Computed values

When tetragonal LuOsSi3 (I4mm, tetragonal) (keeping the LaOsSi3 lattice) is calculated with PBEsol, the near-Fermi-level density of states (DOS, window half-width ≈ 0.2 eV) is 0.360 states/eV per atom.
When TiNbGe (I4/mmm) is calculated with r²SCAN+rVV10, the volume is 16.8 Å³ per atom.
We ran PBEsol+U on rhombohedral SrPbF6 (R-3m, rhombohedral) (keeping the SrGeF6 lattice) and found that its min. optical phonon freq. at Γ (imag. as negative) is -144.5 cm-1.
We ran HSE06 on SnSi3 (Cm) (+3% biaxial strain in the (001) plane) and found that its lattice parameter a is 13.77 Å, its unit-cell parameter b is 4.156 Å, its lattice parameter c is 6.913 Å, its mass per unit volume is 3.472 g/cm³, its average nearest-neighbor distance is 2.440 Å and its minimum distance from Sn to its nearest neighbors is 2.584 Å.
When Al5As4Sb (I-4m2) (+1% uniaxial strain along [001], other dimensions held) is calculated with r2SCAN, the strain energy is 0.805 meV/atom and the σ (uniaxial, tension positive) is 1.077 GPa.
When Al6As5Sb (C222) is calculated with PBEsol (remark: doubtful), the average high-frequency dielectric constant is 10.13, the lattice thermal conductivity at room temperature, averaged over x, y and z is 37.01 W/(m K), the average lattice thermal conductivity of the isotopically pure crystal at room temperature is 37.30 W/(m K) and the static refractive index n(0) averaged over directions is 3.183.
We ran rev-vdW-DF2 on La2O2BrI (P4mm) and found that its lattice parameter a is 4.132 Å, its lattice parameter c is 8.325 Å, its mass per unit volume is 6.035 g/cm³ and its average nearest-neighbor distance is 2.716 Å.
We ran rVV10 on Li2HfI6 (P-31m) and found that its elastic modulus C13 is 6.67 GPa, its elastic modulus C33 is 28.15 GPa, its elastic modulus C44 is 5.87 GPa and its VRH Poisson's ratio is 0.265.
When Cd2HgBe2Te5 (R3m) is calculated with vdW-DF-cx (remark: doubtful: it includes the strain energy of another functional's geometry), the formation enthalpy is -0.21 eV/atom.
When trigonal GeSe2 (P3121, trigonal) is calculated with B1WC, the theoretical minimum direct band gap is 2.169 eV. As measured, GeSe2 (P21/c) has a band gap of 2.5 eV (crystalline).
We ran HSE06 on B2NP (P-4m2) (-1% uniaxial strain along [001]) and found that its theoretical band-gap energy is 1.43 eV.
When rhombohedral Cd2InSbO6 (R3, rhombohedral) is calculated with PET-OMat-S (machine-learned potential) (remark: without LO-TO splitting), the highest optical phonon frequency at Γ is 653 cm-1.
We ran RPA@r²SCAN on tetragonal Pd2GeSi (P4mm, tetragonal) (remark: doubtful: it includes the strain energy of another functional's geometry) and found that its formation enthalpy is -0.39 eV/atom.
We ran HSE06 on tetragonal ZrAgCd2 (P4/mmm, tetragonal) and found that its theoretical band-gap energy is 0.00 eV.
When trigonal Sr3Au2Mg2P4 (P-3m1, trigonal) (keeping the Sr3Ag2Mg2P4 lattice) is calculated with PBEsol (remark: without LO-TO splitting), the highest optical phonon frequency at Γ is 332 cm-1.
When orthorhombic NbPt2 (Cmcm, orthorhombic) is calculated with r²SCAN+SOC, the volume is 16.2 Å³ per atom. As measured, NbPt2 (Immm) has a volume of 15.60 Å³/atom (diffraction).